First-principles data

With HSE06, we obtain for a tin substitutional on silicon (Sn<sub>Si</sub>) in reidite (ZrSiO<sub>4</sub>) (1 in 4) a lattice constant a of 4.837 Å, a lattice constant c of 10.50 Å, a mean distance from the doped site to its 4 nearest neighbours of 1.928 Å and a change in volume per atom of 4.704 %.
With r²SCAN, we obtain for SnCd<sub>2</sub>GeP<sub>4</sub> [I-4] a lattice constant a of 5.848 Å and a lattice constant c of 11.21 Å.
With r²SCAN, we obtain for SnGe11 [P31m] a lattice constant a of 7.021 Å and a lattice constant c of 6.681 Å.
Calculations on Pt substituting for V in YVO4 [I41/amd] (16.7% Pt) with r²SCAN yield a lattice constant a of 7.132 Å, a lattice constant c of 6.389 Å, a mean distance from the doped site to its 4 nearest neighbours of 1.875 Å and a change in volume per atom of 1.514 %.
Calculations on Al substituting for Si (next to 3 Ge and 1 Si) in SiGe [Cm] (1 in 18) with r²SCAN yield a lattice constant a of 13.02 Å, a lattice constant b of 3.925 Å, a lattice constant c of 5.577 Å, a mean distance from the doped site to its 4 nearest neighbours of 2.438 Å and a change in volume per atom of 0.670 %.
With r²SCAN, we obtain for a silver substitutional on palladium (Ag<sub>Pd</sub>) in AuPdRhZr [Pmmm] (1 in 8) a lattice constant a of 3.854 Å, a lattice constant b of 4.001 Å, a lattice constant c of 4.250 Å, a mean distance from the doped site to its 12 nearest neighbours of 2.877 Å and a change in volume per atom of 0.644 %.
With r²SCAN, we obtain for a hafnium substitutional on titanium (Hf<sub>Ti</sub>) in Cu<sub>4</sub>PtTi [F-43m] (1 in 4) a lattice constant a of 6.747 Å, a mean distance from the doped site to its 16 nearest neighbours of 2.847 Å and a change in volume per atom of 1.199 %.
Calculations on CsSnBi [Cmc21] with r²SCAN yield a lattice constant a of 4.628 Å, a lattice constant b of 7.982 Å, a lattice constant c of 14.32 Å, a density of 5.784 g/cm³, a mean distance to the nearest neighbour of 3.309 Å and a mean distance from Cs to its 16 nearest neighbours of 4.412 Å.
Calculations on WZrN<sub>2</sub> [P-6m2] with r²SCAN yield a lattice constant a of 3.658 Å and a lattice constant c of 4.419 Å.
Calculations on a (10-11) film of MgB<sub>2</sub> (about 11 Å thick) with PBEsol yield a lattice constant a of 3.061 Å, a lattice constant b of 8.793 Å, a mean distance to the nearest neighbour of 1.935 Å and a height between the outermost atoms of 8.854 Å.
With PBEsol, we obtain for a (110) film of Ru<sub>3</sub>MoSi<sub>2</sub> (about 8 Å thick (on the ordered crystal's own axes)) a lattice constant a of 4.052 Å, a lattice constant b of 9.467 Å, a mean distance to the nearest neighbour of 2.474 Å and a height between the outermost atoms of 6.317 Å.
Calculations on PtSSe [Pm] with HSE06+D3 yield a lattice constant a of 5.223 Å, a lattice constant b of 3.617 Å, a lattice constant c of 12.54 Å, a density of 8.582 g/cm³, a mean distance to the nearest neighbour of 2.411 Å and a β of the conventional cell of 90.15 °.
Calculations on AgBaO<sub>2</sub> [P4/mmm] with r²SCAN yield a lattice constant a of 4.274 Å and a lattice constant c of 3.662 Å.
Calculations on a boron substitutional on oxygen (B<sub>O</sub>) in Zr<sub>3</sub>MgO [Pm-3m] (1 in 8) with r²SCAN yield a lattice constant a of 4.527 Å, a mean distance from the doped site to its 6 nearest neighbours of 2.291 Å and a change in volume per atom of 1.444 %.
Calculations on InPdPtY [P6<sub>3</sub>mc] with r²SCAN yield a lattice constant a of 4.561 Å and a lattice constant c of 8.961 Å.
Calculations on PtSnZrS<sub>6</sub> [Cm] with r²SCAN+rVV10 yield a lattice constant a of 18.28 Å, a lattice constant b of 3.627 Å and a lattice constant c of 5.833 Å.
Calculations on an indium substitutional on vanadium (In<sub>V</sub>) in corundum-type V<sub>2</sub>O<sub>3</sub> (1 in 16) with r²SCAN yield a lattice constant a of 5.013 Å, a lattice constant c of 14.02 Å, a mean distance from the doped site to its 6 nearest neighbours of 2.152 Å and a change in volume per atom of 1.610 %.
Calculations on an aluminum substitutional on zinc (Al<sub>Zn</sub>) in ZnScMg<sub>2</sub> [P4mm] (1 in 8) with r²SCAN yield a lattice constant a of 3.164 Å, a lattice constant c of 8.179 Å, a mean distance from the doped site to its 12 nearest neighbours of 2.967 Å and a change in volume per atom of 0.413 %.
Calculations on a selenium substitutional on bromine (Se<sub>Br</sub>) in Sc<sub>2</sub>S<sub>2</sub>BrI [Pmm2] (1 in 4) with r²SCAN+D3(BJ) yield a lattice constant a of 3.832 Å, a lattice constant b of 5.078 Å, a lattice constant c of 8.343 Å, a mean distance from the doped site to its 2 nearest neighbours of 2.699 Å and a change in volume per atom of -1.335 %.
With r²SCAN, we obtain for Al<sub>3</sub>Fe<sub>2</sub>Si [Fd-3m] a lattice constant a of 10.66 Å. As measured, Al3Fe2Si (Fd-3m) has a = 10.806 Å (single crystal, single-crystal X-ray diffraction).
With r²SCAN, we obtain for CoRh<sub>4</sub> [I4/m] a lattice constant a of 5.932 Å, a lattice constant c of 3.789 Å, a density of 11.72 g/cm³, a mean distance to the nearest neighbour of 2.630 Å and a shortest distance between two atoms of 2.628 Å.
Calculations on an aluminum substitutional on zinc (Al<sub>Zn</sub>) (next to 3 Pt and 5 Zn) in Zn<sub>7</sub>Pt<sub>4</sub>Ca<sub>3</sub> [P-1] (1 in 14) with r²SCAN yield a lattice constant a of 4.290 Å, a lattice constant b of 8.025 Å, a lattice constant c of 8.310 Å, a mean distance from the doped site to its 8 nearest neighbours of 2.747 Å and a change in volume per atom of 0.118 %.
With r²SCAN, we obtain for a carbon substitutional on nitrogen (C<sub>N</sub>) in Ba<sub>4</sub>NaB<sub>3</sub>N<sub>6</sub> [Im-3m] (1 in 12) a lattice constant a of 7.938 Å, a mean distance from the doped site to its nearest neighbour of 1.446 Å and a change in volume per atom of 0.953 %.
Calculations on Cd substituting for Sn (site 2 of 2) in FeSn2 [Fmmm] (1 in 24) with PBEsol yield a lattice constant a of 5.226 Å, a lattice constant b of 9.140 Å, a lattice constant c of 9.106 Å, a mean distance from the doped site to its 15 nearest neighbours of 3.135 Å and a change in volume per atom of -0.086 %.